Calculated properties

| crystal | space group | method | remark | result | experiment |
|---|---|---|---|---|---|
| uranium tetraaluminide | Imma, No. 74 | DFT (r2SCAN) | - | largest atomic moment 2.38 μB; magnetisation 0.00 T; size of the spin polarisation at Fermi level 0.00 %; lead of parallel spins over the best other order -89 meV per magnetic atom | - |
| Fe3Al3Sn2 | P-1, No. 2 | DFT (r2SCAN) | - | largest atomic moment 2.22 μB; magnetisation 0.00 T; size of the spin polarisation at Fermi level 0.00 %; lead of parallel spins over the best other order -41 meV per magnetic atom | - |
| V5Mn6Ga | Immm, No. 71 | DFT (r2SCAN) | - | largest atomic moment 2.84 μB; magnetisation 0.32 T; size of the spin polarisation at Fermi level 37 % | - |
| BaNd2CoO5 | Immm, No. 71 | hybrid DFT (HSE06) | 4f moments left out | largest atomic moment 2.49 μB; magnetisation 0.00 T | ordered moment = 3.08 μB (for Co, 1.5 K, neutron powder diffraction) |
| TcMn2C | Pnma, No. 62 | DFT (r2SCAN) | - | largest atomic moment 2.88 μB; magnetisation 0.00 T; size of the spin polarisation at Fermi level 0.00 %; lead of parallel spins over the best other order -183 meV per magnetic atom | - |
| Zn16Hf7NbO32 | C2/m | DFT (r2SCAN) | the magnetic order is undecided | largest atomic moment 0.47 μB; magnetisation 0.02 T; lead of parallel spins over the best other order 0.0 meV per magnetic atom | - |
| Ta3Cr3N | Fd-3m, No. 227 | r²SCAN+rVV10 | - | largest atomic moment 0.73 μB; magnetisation 0.10 T; size of the spin polarisation at Fermi level 53 % | - |
| Eu2HgTl | Fm-3m, No. 225 | r²SCAN+rVV10 | - | largest atomic moment 6.92 μB; magnetisation 0.00 T; size of the spin polarisation at Fermi level 0.00 %; lead of parallel spins over the best other order -37 meV per magnetic atom | - |